DFT results

According to DFT-HSE06, zinc-blende CSi has a theoretical VBM–CBM gap of 2.23 eV. Measurements on it find a band gap of 2.2 eV (3C, bulk).
According to DFT-HSE06, NiSb$_{3}$ (Im$\bar{3}$, #204) has a theoretical VBM–CBM gap of 0.00 eV.
According to DFT-r2SCAN, Cr$_{3}$MoS$_{6}$ (R$\bar{3}$, #148) has a theoretical VBM–CBM gap of 0.55 eV.
At the DFT-HSE06 level, O$_{12}$P$_{4}$Rb$_{2}$Sr (I$\bar{4}$, #82) shows a theoretical VBM–CBM gap of 7.56 eV.
At the DFT-HSE06 level, B$_{4}$C$_{2}$Lu$_{2}$O$_{12}$ (C2, #5) shows a theoretical VBM–CBM gap of 5.33 eV.
At the DFT-HSE06 level, K$_{2}$Mo$_{3}$Se$_{6}$W$_{3}$ (P321, #150) shows a theoretical VBM–CBM gap of 0.60 eV.
According to r2SCAN+rVV10, Ag$_{4}$BrI$_{3}$ (I4/mmm, #139) has a theoretical VBM–CBM gap of 0.97 eV.
According to DFT-HSE06, CdCsI$_{3}$ (Pnma, #62) has a theoretical VBM–CBM gap of 1.56 eV.
According to DFT-HSE06, NaSe (P63/mmc) has a theoretical VBM–CBM gap of 1.42 eV.
According to DFT-HSE06, Li$_{2}$O$_{4}$ScY (P2/c, #13) has a theoretical VBM–CBM gap of 5.82 eV.
At the DFT-HSE06 level, GeI4 (I-43m) shows a theoretical VBM–CBM gap of 1.96 eV.
At the HSE06+D3 level, AuLi$_{2}$NaO$_{2}$ (Ibam, #72) shows a theoretical VBM–CBM gap of 2.23 eV.
At the r2SCAN+rVV10 level, Br$_{2}$Se$_{11}$ (C2, #5) shows a theoretical VBM–CBM gap of 1.15 eV.
According to DFT-HSE06, S$_{3}$SnSr (Pnma, #62) has a theoretical VBM–CBM gap of 1.61 eV.
At the DD-r2SCANH with spin-orbit coupling level, HfN$_{2}$Zn (P6$_{3}$mc, #186) shows a theoretical VBM–CBM gap of 3.31 eV.
At the GW (G0W0@r2SCAN) level, BaCu2O4 (Fmmm) (start: r²SCAN) shows a theoretical VBM–CBM gap of 2.62 eV.
At the DFT-r2SCAN level, BaO$_{6}$TiW (P312, #149) shows a theoretical VBM–CBM gap of 3.39 eV.
According to DFT-HSE06, Cl$_{6}$Cs$_{3}$Lu (P2$_{1}$/c, #14) has a theoretical VBM–CBM gap of 6.52 eV.
At the DFT-PBE level, K2Dy4Cu4S9 (C2/m) (remark: 4f levels left out) shows a theoretical VBM–CBM gap of 0.87 eV.
According to DFT-HSE06, AgBiCs$_{4}$Se (R3m, #160) has a theoretical VBM–CBM gap of 0.75 eV.
At the DD-r2SCANH with spin-orbit coupling level, BCuS$_{2}$ (Pca2$_{1}$, #29) shows a theoretical VBM–CBM gap of 3.12 eV. In experiments on BCuS2 (I-42d), the optical gap is 3.61 eV (at an unstated temperature, by diffuse reflectance, on a powder).
At the DFT-HSE06 level, Br$_{6}$CuInRb$_{2}$ (Fm$\bar{3}$m, #225) shows a theoretical VBM–CBM gap of 0.47 eV.
According to r2SCAN+rVV10, AuCs$_{3}$O$_{2}$ (P4$_{2}$/mnm, #136) has a theoretical VBM–CBM gap of 2.16 eV.
According to DFT-r2SCAN, InRb$_{3}$Sn$_{4}$ (Cmcm, #63) has a theoretical VBM–CBM gap of 0.82 eV.